Calculated properties

crystal & symmetry & case & functional & remark & result & expt. \\
\hline
orthorhombic WMo$_3$S$_8$ & Imm2 & -1.5% (010) biaxial strain & PBE+D3(BJ) & doubtful & mean electron effective mass 0.51 m_e & - \\
ZnSiSb2 & R3m & - & DFT (PBEsol) & - & density 5.110 g/cm³; mean distance to the nearest neighbour 2.578 Å; lattice constant a 4.277 Å; lattice constant c 20.74 Å; mean distance from the Sb site to its first shell of neighbours 2.658 Å & - \\
4H-SiC & - & +1.5% (0001) biaxial strain & PBEsol+D3 & - & hole mass (harmonic mean over directions) 0.526 m_e; energy relative to the unstrained cell 8.436 meV/atom; mean in-plane stress, positive in tension 8.529 GPa & unstrained SiC (4H, P63mc): hole mass 1 m_e (density-of-states) \\
orthorhombic Co$_3$Pd & Imm2 & nonmagnetic calculation & DFT (PBEsol) & - & volume 11.2 Å³/atom & - \\
trigonal InGa$_2$ScN$_4$ & P3m1 & uniaxial ε_[0001] = +1%, ε$_⊥$ = 0 & HSEsol & - & computed smallest direct gap 2.151 eV & - \\
1T-NbS2 & P-3m1 & - & DFT (PBE) & - & density of states within about 0.2 eV of the Fermi level 0.630 states/eV per atom; mean Fermi velocity 4.254 10⁵ m/s & - \\
tetragonal TaNbN & P4/nmm & -1% (110) biaxial strain & DFT (PBE) & - & computed band gap 0.00 eV & - \\
rhombohedral GaAlO$_3$ & R3c & +1.6% [0001] uniaxial strain & GLLB-SC & - & computed smallest direct gap 6.390 eV & GaAlO3 (alloy, R-3c): band gap 6.45 eV (film, XPS energy-loss onset) \\
tetragonal Ga$_2$AlAs$_2$Sb & I$\bar{4}$m2 & +0.5% (001) biaxial strain & DFT (PBE) & - & volume 25.9 Å³/atom & - \\
monoclinic ZrHfH$_4$ & C2/m & - & DFT (PBE) & - & mean distance from the Hf site to its 8 nearest neighbours 2.052 Å & - \\
monoclinic In$_2$Ga$_2$AlAs$_5$ & Cm & +1.5% [001] uniaxial strain & GLLB-SC & - & computed band gap 0.63 eV & - \\
In2GaAl3As6 & Cm & +1% biaxial strain in the (010) plane & DFT (PBE) & - & computed band gap 0.34 eV & - \\
CoPt & Pm-3m & - & DFT (PBEsol) & - & formation energy 0.12 eV/atom & CoPt (P4/mmm): formation enthalpy -26.8 kJ/mol (ordered) \\
rhombohedral LiHNb$_2$O$_6$ & R3 & under 6 GPa & DFT (PBEsol) & doubtful & mean electron effective mass 1.48 m_e & - \\
monoclinic ZrSi$_3$O$_8$ & C2 & +3% shear deformation between [010] and [100] & HSE06@PBE & - & computed smallest direct gap 6.954 eV & - \\
ZrTiVN3 & P3m1 & - & DFT (PBE) & - & density of states within about 0.2 eV of the Fermi level 0.499 states/eV per atom & - \\